| compound | symmetry | case | theory | remark | result | measured |
|---|---|---|---|---|---|---|
| Sn₂GeSeTe₂ | P-3m1 | -0.5% (10-10) biaxial strain | PBE | - | c lattice constant 10.60 Å; volumetric mass density 6.178 g/cc; ⟨dNN⟩ 3.018 Å; shortest center-to-vertex distance in the Sn coordination polyhedron 3.025 Å; distance from tin to the furthest atom in its first coordination sphere 3.167 Å; lattice strain perpendicular to the (10-10) planes 0.381 % | - |
| TiNb₂TaO₈ | Pm | - | SevenNet-l3i5 (machine-learned potential) | without LO-TO splitting | ω_max(Γ) 612 1/cm | - |
| HfTiCu₂Ge₂ | I4mm | - | r2SCAN | - | N(E) within ~0.4 eV of EF 0.344 states/eV per atom | - |
| NaAgGeO₃ | Pmm2 | - | MACE-MPA-0 (machine-learned potential) | - | Hill shear modulus 21.92 GPa; Young's modulus (Voigt–Reuss–Hill average) 58.17 GPa | - |
| indium monosulfide | Pnnm | relaxed from the Pnnm structure | LDA | doubtful: it relaxed to a cell whose proportions differ from the given one's by over 8% | computed E_gap 0.39 eV | band gap = 1.9 eV (single crystal, 300 K, optical measurements) |
| Ti₂TaC₂N | I4mm | - | PW91 | - | computed E_gap 0.00 eV | - |
| ScBN₂ | P-62m | - | r²SCAN+rVV10 | - | N(E) within ~0.4 eV of EF 0.210 states/eV per atom | - |
| GaAlN₂ | P3m1 | +1% uniaxial deformation along [0001] | PBEsol | - | unit cell dimension a 3.140 Å; c lattice constant 15.43 Å; volumetric mass density 4.714 g/cc; ⟨dNN⟩ 1.916 Å; shortest center-to-vertex distance in the N coordination polyhedron 1.907 Å; distance from nitrogen to the furthest atom in its first coordination sphere 1.971 Å | - |
| La₂ScFeO₆ | P4/mmm | P = 5 GPa | HSE06 | doubtful | magnetization M 0.20 Bohr magnetons per atom | - |
| SiGe₃ | P-4m2 | -3% (001) biaxial strain | HSE06 | - | computed smallest direct gap 1.347 eV | - |
| scandium aluminate | C2/m | -0.8% (001) biaxial strain | rigid-ion Morse (force field) | - | total energy per atom referenced to zero strain 1.528 meV atom⁻¹; average of the two in-plane principal stresses (tension taken as positive) -2.817 GPa | - |
| TaNbCN | P4/mmm | - | PET-MAD-S 1.6 (machine-learned potential) | - | volume per atom 11.0 Å³ per atom | - |